- PdBrCl [R3m, rhombohedral], superlattice with 1/1 periodicity: LDA atomic volume 20.7 A^3/atom
- LaBiTe2F2 [P3m1, trigonal], superlattice with 1/1 periodicity: PBEsol (remark: doubtful) mean electronic dielectric constant ε∞ 8.485, zero-frequency electronic refractive index (directional average) 2.913
- Hf4Pt2AlGa [Pmmm, orthorhombic], superlattice with 1/1 periodicity: LAK density of states within about 0.4 eV of the Fermi energy 0.712 states/eV per atom
- PdAuCu2Sn4 [Pmm2, orthorhombic], superlattice with 2/2 periodicity: PET-MAD-S 1.6 (machine-learned potential) Voigt–Reuss–Hill shear modulus 24.61 GPa, aggregate Young's modulus Y (VRH) 67.34 GPa
- YMnCo [Imma]: PBE density of states within about 0.4 eV of the Fermi energy 1.042 states/eV per atom, spin polarization around the Fermi energy -9.24 %, largest atomic spin magnetic moment 2.411 μB
- copper monoiodide, two-dimensional crystal, bilayer, 0° twist, I atop I: PET-MAD-S 1.6+D3(BJ) (machine-learned potential) bilayer E_bind per unit area 0.204 J/m^2
- WSSe, two-dimensional crystal, bilayer, 0° twist, S atop W: PBE+D3(BJ) (remark: doubtful) ionisation energy 4.33 eV
- Cd2Zn2S3Te [Pmm2]: PET-MAD-S 1.6+D3(BJ) (machine-learned potential) B0 61 GPa
- 2H-WSe2 [P63/mmc]: GFN1-xTB (tight binding) calculated bandgap energy 1.35 eV [measured: band gap = 1.2 eV (2H)]
- MgCd2ZnTe4 [Cm, monoclinic]: PBE me* 0.09 m₀
- SnPbSi4Ge6 [Pmm2, orthorhombic], superlattice with 1/1 periodicity: LDA E_form 0.08 eV atom⁻¹
- cadmium dibromide, two-dimensional crystal, bilayer, 0° twist, Br over deeper-lying Br: LDA electron affinity 4.25 eV